{"compound": "BaSr2Sn3O9", "space_group": "P-3m1", "method": "DFT-PBE", "mean atomic volume [Å^3/atom]": 14.1}
{"compound": "Au2 Bi1 O4 Sc1", "space_group": "P-3m1, trigonal", "method": "AM05", "mean atomic volume [Å^3/atom]": 15.9}
{"compound": "hexagonal AgNiO2", "space_group": "P6_3/mmc, hexagonal", "method": "DFT-r2SCAN", "mean atomic volume [Å^3/atom]": 11.3, "experiment": "AgNiO2 (R-3m): volume 11.45 Å³/atom (diffraction)"}
{"compound": "Al1 B3 N4", "space_group": "Imm2, orthorhombic", "method": "GFN1-xTB (tight binding)", "remark": "doubtful: it relaxed to a cell whose proportions differ from the given one's by over 8%", "mean atomic volume [Å^3/atom]": 11.5}
{"compound": "Ge4 Se1 Sn4 Te7", "space_group": "Cm, monoclinic", "system": "-0.75% (100) biaxial strain", "method": "DFT-r2SCAN", "mean atomic volume [Å^3/atom]": 30.2}
{"compound": "Si4 Ta1 Zr1", "space_group": "F222, orthorhombic", "system": "+2% [001] uniaxial strain", "method": "PET-MAD-S 1.6 (machine-learned potential)", "mean atomic volume [Å^3/atom]": 15.5}
{"compound": "Sr2NbZrO6", "space_group": "P4/mmm", "method": "MACE-MPA-0 (machine-learned potential)", "mean atomic volume [Å^3/atom]": 14.2}
{"compound": "Au1 Cd2 Cu1 Pb2", "space_group": "F222, orthorhombic", "method": "PET-OMAD-S (machine-learned potential)", "mean atomic volume [Å^3/atom]": 21.8}
{"compound": "C3 Ge2 Sn1 Ti4", "space_group": "P3m1, trigonal", "method": "PET-MAD-S 1.6 (machine-learned potential)", "mean atomic volume [Å^3/atom]": 16.8}
{"compound": "Co2 Ni3 Si10", "space_group": "I4/mmm, tetragonal", "system": "-1.5% (001) biaxial strain", "method": "GFN1-xTB (tight binding)", "mean atomic volume [Å^3/atom]": 14.4}
{"compound": "Al1 Nb1 O4", "space_group": "P-4m2, tetragonal", "method": "LAK", "mean atomic volume [Å^3/atom]": 10.2}
{"compound": "H1 Na1", "space_group": "Fm-3m, cubic", "system": "-2.4% [001] uniaxial strain", "method": "PET-OMat-S (machine-learned potential)", "mean atomic volume [Å^3/atom]": 13.9, "experiment": "unstrained H1 Na1 (Fm-3m): volume 14.53 Å³/atom (diffraction)"}
{"compound": "cubic perovskite NaTaO3", "system": "-3% [001] uniaxial strain", "method": "SevenNet-0+D3(BJ) (machine-learned potential)", "mean atomic volume [Å^3/atom]": 12.2, "experiment": "unstrained NaTaO3 (Pm-3m): volume 12.15 Å³/atom (diffraction)"}
{"compound": "ScCu2InO4", "space_group": "C2/m", "method": "DFT-PBEsol", "mean atomic volume [Å^3/atom]": 13.2}
{"compound": "Ag3 Co1 Cr3 O8", "space_group": "C2/m, monoclinic", "method": "PBE+U", "mean atomic volume [Å^3/atom]": 12.9}
{"compound": "GeSiO4", "space_group": "P63", "system": "at 3 GPa", "method": "DFT-PBE", "mean atomic volume [Å^3/atom]": 15.9}